DFT results

* cubic palladium monoselenide (Fm-3m): PET-OMAD-S (machine-learned potential) mean atomic volume 17.5 Å3/atom; vs measured: PdSe (P42/mbc): volume 19.50 Å³/atom (153 K, diffraction)
* paraelectric lithium metaniobate, -1% biaxial strain in the (11-20) plane: DFT (PBEsol) mean atomic volume 10.4 Å3/atom; vs measured: unstrained LiNbO3 (R-3c): volume 10.29 Å³/atom (diffraction)
* tetragonal EuCu4P2 (P4_2/mnm): PBE+U mean atomic volume 15.1 Å3/atom
* trigonal TaMoS3Se (P-3m1), +2.4% uniaxial strain along [11-20]: PBE+D3(BJ) mean atomic volume 18.9 Å3/atom
* ScP2S4I (P4/mmm), at 4.5 GPa: AM05 mean atomic volume 22.5 Å3/atom
* hexagonal RbLi2CuS2 (P-6m2): DFT (PBE) mean atomic volume 20.9 Å3/atom
* Hf2ZrMoN4 (P4mm), at 6 GPa: MACE-MPA-0 (machine-learned potential) mean atomic volume 11.3 Å3/atom
* tetragonal LiBiHf2O6 (I-42m): DFT (PBEsol) mean atomic volume 12.8 Å3/atom
* rocksalt magnesium monoxide, at 5 GPa: PET-OMAD-S+D3(BJ) (machine-learned potential) mean atomic volume 8.9 Å3/atom; vs measured: MgO (Fm-3m) at ambient pressure: volume 9.34 Å³/atom (diffraction)
* tetragonal ZrSnS4 (P-4m2): SevenNet-l3i5 (machine-learned potential) mean atomic volume 21.9 Å3/atom
* cubic lead difluoride (Fm-3m): rSCAN mean atomic volume 17.0 Å3/atom; vs measured: volume 17.46 Å³/atom (diffraction)
* hexagonal WReS2Se2 (P-6m2): DFT-LDA mean atomic volume 18.5 Å3/atom
* trigonal rubidium hexafluorostannate(IV) (P-3m1): DFT (PBE) mean atomic volume 18.2 Å3/atom
* ScIn2N3 (Cmc21), -0.5% uniaxial strain along [001]: r2SCAN meta-GGA mean atomic volume 15.2 Å3/atom
* gamma-TiFeH2 (Cmmm), -2.4% biaxial strain in the (001) plane: CHGNet 0.3.0 (machine-learned potential) mean atomic volume 7.3 Å3/atom; vs measured: unstrained TiFeH2 (P2/m): volume 7.78 Å³/atom (diffraction)
* monoclinic TiNbVN3 (C2/m): DFT (PBE) mean atomic volume 9.7 Å3/atom
* orthorhombic GeBi2Se2Te2 (Imm2): optB88-vdW mean atomic volume 33.1 Å3/atom
* L12 Au3Ni (Pm-3m), at 6 GPa: DFT (PBE) mean atomic volume 15.6 Å3/atom
* monoclinic HfWO4 (Pc), +0.8% biaxial strain in the (010) plane: PET-MAD-S 1.6 (machine-learned potential) mean atomic volume 11.0 Å3/atom
* rhombohedral RbO3Br (R3m): DFT (PBEsol) mean atomic volume 17.7 Å3/atom
* monoclinic Ta3WC4 (C2/m), +1.5% biaxial strain in the (001) plane: PET-OMAD-S (machine-learned potential) mean atomic volume 11.0 Å3/atom
* 2H-gallium(III) antimonide: PBE+D3 mean atomic volume 29.3 Å3/atom
* rhombohedral Pb3CdSe4 (R-3m): DFT (PBEsol) mean atomic volume 26.8 Å3/atom
* trigonal GePbCSn (P3m1): MACE-MPA-0 (machine-learned potential) mean atomic volume 22.9 Å3/atom
* α-quartz germanium oxide (P3_121): rigid-ion Morse (force field) mean atomic volume 16.6 Å3/atom; vs measured: volume 13.54 Å³/atom (298 K, diffraction)
* trigonal Ru7Rh3 (P3m1), +1% biaxial strain in the (10-10) plane: DFT (PBEsol) mean atomic volume 13.6 Å3/atom
* trigonal Sn2ZnSe3 (P-3m1): DFT (PBE) mean atomic volume 24.8 Å3/atom
* monoclinic neodymium orthotantalate (P2/c), +2% biaxial strain in the (010) plane: DFT (PBEsol) mean atomic volume 13.1 Å3/atom; vs measured: unstrained NdTaO4 (C2/c): volume 13.06 Å³/atom (diffraction)
* RbCl (Pm-3m): PET-OMat-S (machine-learned potential) mean atomic volume 32.1 Å3/atom; vs measured: RbCl (Fm-3m): volume 35.60 Å³/atom (diffraction)
* tetragonal Cu2CN2 (I4/mmm): vdW-DF-cx mean atomic volume 12.1 Å3/atom
* orthorhombic HfZrMoNb2N5 (Imm2): DFT (PBE) mean atomic volume 11.2 Å3/atom
* bcc indium metal: DFT (PBE) mean atomic volume 27.8 Å3/atom; vs measured: In (I4/mmm): volume 26.02 Å³/atom (diffraction)